DFT results

compound  symmetry  case  method  remark  result  measured
rhombohedral SbScSeTe2  R3m  nanosheet, 2 layers  PBE+D3(BJ)  -  cleavage energy 0.75 J m⁻²  -
rhombohedral InO3Sc  R-3  (0001) slab, 14.2 Å film  RPBE  doubtful: it includes the strain energy of another functional's geometry  surface energy σ 1.11 J m⁻²  -
cubic Br3CdRb  Pm-3m  -  rev-vdW-DF2  -  atomic volume 33.7 Å³ per atom  -
orthorhombic AlAs4Ga3  Amm2  neutral As_Ga (site 1 of 2), 32-atom cell, from the pure elements  PET-OMat-S (machine-learned potential)  -  formation enthalpy 1.84 eV  -
rhombohedral AlGaZn  R-3m  (0001) slab, 6.9 Å film  PBEsol  doubtful  density of electronic states g(E) within roughly 0.2 eV on either side of the Fermi level 0.321 states/eV per atom  -
B2 CoFe  Pm-3m  (110) surface, 11.9 Å film  LDA  -  WF 4.93 eV  -
tetragonal AlGaO12Sr4Ta2  P4/m  -  PBEsol  -  calculated VBM–CBM gap 2.98 eV  -
1T-PtSSe  -  nanosheet, 2 layers  PBEsol  doubtful  electron affinity 4.35 eV  -
NbWC2  P4/mmm  (110) surface, 8.8 Å film  optB86b-vdW  -  WF 4.17 eV  -
tetragonal AsBeLi  P4/nmm  (100) slab, 7.5 Å film  r2SCAN+D3(BJ)  -  valence band maximum below the vacuum level 4.31 eV  -
vacancy-ordered double perovskite Cl6Rb2Sn  -  (111) slab, 11.7 Å film  r²SCAN  -  electron affinity 3.96 eV  -
Cs2SnI6  Fm-3m  -  PBEsol  -  atomic volume 42.9 Å³ per atom  volume 43.67 Å³/atom (293 K, diffraction)
trigonal Al2CaSi2  P-3m1  Zn_Al, 1 in 12  PBE  -  density of electronic states g(E) within roughly 0.4 eV on either side of the Fermi level 0.161 states/eV per atom  -
MgZnO2  R-3m  (11-20) surface, 6.0 Å film  PBEsol  -  valence band maximum below the vacuum level 4.91 eV  -
B2 AlIr  -  (110) slab, 6.3 Å film  PET-OMAD-S (machine-learned potential)  -  surface energy σ 2.13 J m⁻²  -
cubic GdO  F-43m  Zr_Gd, 1 in 16  SevenNet-l3i5 (machine-learned potential)  -  ΔE_sub -0.34 eV  -